## PtCuAl2 intermetallic [P21]
PBEsol results
lattice constant a: 4.729 Å
lattice constant b: 4.872 Å
lattice constant c: 4.823 Å
density: 9.344 g/cm³
mean distance to the nearest neighbour: 2.527 Å
β of the conventional cell: 91.12 °

## TaSi2 (tantalum silicide) [Fddd], Zr_{Ta} center, 6.25% Zr doping
PBE results
lattice constant a: 4.819 Å
lattice constant b: 8.532 Å
lattice constant c: 8.682 Å
mean distance from the doped site to its 14 nearest neighbours: 2.906 Å
change in volume per atom: 0.639 %

## hP12-WB2, N_{B} center (site 3 of 3), 12.5% N doping
r2SCAN results
lattice constant a: 2.906 Å
lattice constant c: 15.41 Å
mean distance from the doped site to its 3 nearest neighbours: 1.711 Å
change in volume per atom: 2.633 %

## BaZnAsF [P4/nmm]
PBEsol results
lattice constant a: 4.203 Å
lattice constant c: 9.450 Å
lab value: a = 4.235, c = 9.543 Å (powder XRD)

## chalcopyrite ZnGeAs2 [I-42d], Ag_{Zn} center, biaxial ε_∥ = +3% on (001), 25% Ag
PBEsol results
lattice constant a: 5.829 Å
lattice constant c: 10.92 Å
mean distance from the doped site to its 4 nearest neighbours: 2.509 Å
change in volume per atom: 0.444 %

## Si2CGe [P3m1]
LDA results
lattice constant a: 3.421 Å
lattice constant c: 11.72 Å
density: 3.936 g/cm³
mean distance to the nearest neighbour: 2.047 Å
shortest distance between two atoms: 1.888 Å

## bcc Fe [Im-3m], Nb substituting for Fe, 1 in 32
PBEsol results
lattice constant a: 2.805 Å
mean distance from the doped site to its 8 nearest neighbours: 2.484 Å
change in volume per atom: 2.103 %

## ordered Ge0.25Si0.75 [Fmm2], P_{Si} center (next to 1 Ge and 3 Si), 4.17% P doping
PBE results
lattice constant a: 3.895 Å
lattice constant b: 9.532 Å
lattice constant c: 9.662 Å
mean distance from the doped site to its 4 nearest neighbours: 2.380 Å
change in volume per atom: -0.326 %

## ordered Al0.5Ga0.5P [Pmmn]
PBEsol results
lattice constant a: 3.585 Å
lattice constant b: 5.038 Å
lattice constant c: 7.215 Å
density: 4.044 g/cm³
mean distance to the nearest neighbour: 2.516 Å
shortest distance between two atoms: 2.512 Å

## Hf4CN3 [Pm-3m], O substituting for N, 1 in 12
PBE results
lattice constant a: 4.565 Å
mean distance from the doped site to its 6 nearest neighbours: 2.360 Å
change in volume per atom: 0.131 %

## ordered WS0.5Se1.5 [P3m1], Bi_{W} center (next to 6 Se), 25% Bi doping
PBE+D3(BJ) results
lattice constant a: 3.281 Å
lattice constant c: 13.20 Å
mean distance from the doped site to its 6 nearest neighbours: 2.974 Å
change in volume per atom: 6.707 %

## ordered Zr0.5Ti0.5N [P4/mmm], P_{N} center (next to 2 Ti and 4 Zr), 1/16 substitution
PBE results
lattice constant a: 3.197 Å
lattice constant c: 4.465 Å
mean distance from the doped site to its 6 nearest neighbours: 2.379 Å
change in volume per atom: 3.728 %

## InGaO3 (indium gallium oxide) [Cm]
PBEsol results
lattice constant a: 12.52 Å
lattice constant b: 3.230 Å
lattice constant c: 6.025 Å

## AgAl6 intermetallic [C2/m], Pb_{Al} center (next to 2 Ag and 10 Al), 8.33% Pb doping
PBEsol results
lattice constant a: 9.020 Å
lattice constant b: 4.386 Å
lattice constant c: 6.358 Å
mean distance from the doped site to its 12 nearest neighbours: 3.105 Å
change in volume per atom: 8.454 %

## HfTiMo2Si4 [C2/m]
r2SCAN results
lattice constant a: 12.73 Å
lattice constant b: 4.076 Å
lattice constant c: 4.761 Å

## wurtzite GaAs
PBEsol results
lattice constant a: 4.011 Å
lattice constant c: 6.610 Å
lab value: a = 3.989, c = 6.564 Å (powder)

## PtSn4-type IrSn4
PBEsol results
lattice constant a: 6.364 Å
lattice constant b: 11.31 Å
lattice constant c: 6.324 Å
density: 9.736 g/cm³
mean distance to the nearest neighbour: 2.746 Å
shortest distance between two atoms: 2.746 Å

## Nb3Ag intermetallic [P2/m]
r2SCAN results
lattice constant a: 2.695 Å
lattice constant b: 4.748 Å
lattice constant c: 5.630 Å

## NbWMo intermetallic [Fmm2]
PBE results
lattice constant a: 3.209 Å
lattice constant b: 4.553 Å
lattice constant c: 13.61 Å
density: 12.45 g/cm³
mean distance to the nearest neighbour: 2.740 Å
shortest distance between two atoms: 2.718 Å

## TaTiSi2 (tantalum titanium silicide) [Cmmm]
PBE results
lattice constant a: 3.571 Å
lattice constant b: 4.560 Å
lattice constant c: 7.539 Å
density: 7.709 g/cm³
mean distance to the nearest neighbour: 2.579 Å
shortest distance between two atoms: 2.561 Å

## NbWSe4 [P-6m2]
rVV10 results
lattice constant a: 3.427 Å
lattice constant c: 13.05 Å

## ordered Mg0.25Zn0.75O [P3m1], Cu_{Mg} center, 1/4 substitution
r2SCAN results
lattice constant a: 3.252 Å
lattice constant c: 10.35 Å
mean distance from the doped site to its 4 nearest neighbours: 1.980 Å
change in volume per atom: -0.085 %

## NiRu3Al4 intermetallic [Im-3m], Co_{Ni} center, 1/4 substitution
PBEsol results
lattice constant a: 5.899 Å
mean distance from the doped site to its 8 nearest neighbours: 2.529 Å
change in volume per atom: -0.117 %

## Hf2Zr2NbN5 (hafnium zirconium niobium nitride) [R3m], Ti_{Zr} center (site 2 of 2), 25% Ti doping
PBE results
lattice constant a: 3.198 Å
lattice constant c: 38.85 Å
mean distance from the doped site to its 6 nearest neighbours: 2.201 Å
change in volume per atom: -2.041 %